FeAl (Pm-3m) was studied in B3LYP, where its formation enthalpy equals -0.21 eV per atom. When it is measured, the formation enthalpy is -50 kJ/mol (B2).
AlI3 (P21/c) was studied in vdW-DF-cx, where its formation enthalpy equals -0.61 eV per atom. Measurements on it find a formation enthalpy of -313.8 kJ/mol (298 K).
ZnB12O24H10 (P21/c) was studied in DFT (PBE), where its formation enthalpy equals -1.94 eV per atom.
tetragonal zircon bismuth orthovanadate (I41/amd) was studied in DFT (PBEsol), where its formation enthalpy equals -2.02 eV per atom.
Tl6SeI4 (thallium selenide iodide) (P4/mnc) was studied in PBE0, where its formation enthalpy equals -0.68 eV per atom. Experiment gives it a formation enthalpy of -0.5745 eV/atom (298 K, EMF).
corundum-type Ta2Mg4O9 (P-3c1) was studied in vdW-DF2, where its formation enthalpy equals -3.21 eV per atom.
Within vdW-DF3-opt2, rock-salt CaO (Fm-3m) is found to have a formation enthalpy of -3.23 eV per atom. As measured, CaO (Fm-3m) has a formation enthalpy of -635.1 kJ/mol (cubic, 298 K).
K2Mg(CO3)2 (dipotassium magnesium dicarbonate) (R-3m) was studied in revPBE+D3, where its formation enthalpy equals -1.91 eV per atom.
cubic dimagnesium germanide was studied in DFT (PBE), where its formation enthalpy equals -0.27 eV per atom. Experiment gives it a formation enthalpy of -103 kJ/mol, or -0.355 eV/atom (least negative of the published measurements).
B2 FeTi was studied in MS2, where its formation enthalpy equals -0.49 eV per atom. As measured, it has a formation enthalpy of -45 kJ/mol (at 298 K, by solution calorimetry).
HgCl2 (mercury dichloride) (Pnma) was studied in r²SCAN0, where its formation enthalpy equals -0.84 eV per atom. In experiments on it, the formation enthalpy is -224.3 kJ/mol (298.15 K).
Within LAK, rutile zinc difluoride (P42/mnm) is found to have a formation enthalpy of -2.77 eV per atom. In experiments on ZnF2 (P42/mnm), the formation enthalpy is -764 kJ/mol (298 K).
Within PET-OMATPES (a learned potential that was trained on r²SCAN), at its own relaxed structure and not DFT's, L12 Rh3Nb is found to have a formation enthalpy of -0.53 eV per atom.
cubic cesium lead trichloride was studied in DFT (PBE), where its formation enthalpy equals -1.57 eV per atom.
Within PBE+D3, Ti4Sm2BaO12 (Pm) is found to have a formation enthalpy of -3.26 eV per atom.
Within vdW-DF3-opt2, cubic Laves phase Co2Ta is found to have a formation enthalpy of -0.24 eV per atom.
Within DFT-LDA, BaSm2CuO5 (Pnma) is found to have a formation enthalpy of -2.95 eV per atom.
Within r²SCAN-L, L21-AlTiNi2 is found to have a formation enthalpy of -0.61 eV per atom.
Within DFT (PBEsol), alpha-germanium monoselenide (Pnma) is found to have a formation enthalpy of -0.23 eV per atom. Experiment gives GeSe (Pnma) a formation enthalpy of -50.3 kJ/mol, or -0.26066 eV/atom (298.15 K).
Within PBE0, GGG garnet is found to have a formation enthalpy of -2.64 eV per atom.
Within revTPSS, SrBi2O6 (P-31m) is found to have a formation enthalpy of -1.40 eV per atom.
Within r²SCAN+rVV10, orthorhombic PdS2 (Pbca) is found to have a formation enthalpy of -0.34 eV per atom. Measurements on it find a formation enthalpy of -0.28 eV/atom (298 K).
L12 Pd3La (Pm-3m) was studied in PET-OMat (a learned potential that was trained on PBE), at its own relaxed structure and not DFT's, where its formation enthalpy equals -0.81 eV per atom.
Within MS2, beta-pyrochlore Os2KO6 is found to have a formation enthalpy of -1.15 eV per atom.
Within vdW-DF2, NaBrO3 (sodium bromate) (P213) is found to have a formation enthalpy of -0.66 eV per atom. As measured, it has a formation enthalpy of -334.1 kJ/mol (298.15 K, National Bureau of Standards evaluation of thermochemical measurements).
ThOS (thorium oxide sulfide) (P4/nmm) was studied in optB86b-vdW, where its formation enthalpy equals -3.22 eV per atom.
NdPO4 (P21/c) was studied in HSEsol, where its formation enthalpy equals -3.23 eV per atom. When it is measured, the formation enthalpy is -1965 kJ/mol (monazite, powder, 298.15 K, high temperature drop solution calorimetry).
Within revPBE, Os2RbO6 (Fd-3m) is found to have a formation enthalpy of -1.09 eV per atom.
La3CuGeSe7 (P63) was studied in vdW-DF-cx, where its formation enthalpy equals -1.44 eV per atom.
ThCr2Si2-type Pd2LaAs2 was studied in BLYP, where its formation enthalpy equals -0.79 eV per atom.
Within LAK, AlB2-type VB2 (P6/mmm) is found to have a formation enthalpy of -0.74 eV per atom. As measured, it has a formation enthalpy of -203.9 kJ/mol, or -0.7044 eV/atom (hexagonal).
Within optB88-vdW, Pb3Sc5 (P63/mcm) is found to have a formation enthalpy of -0.50 eV per atom. Experimentally, it has a formation enthalpy of -490 kJ/mol, or -0.635 eV per atom (give or take 0.03, by direct synthesis calorimetry).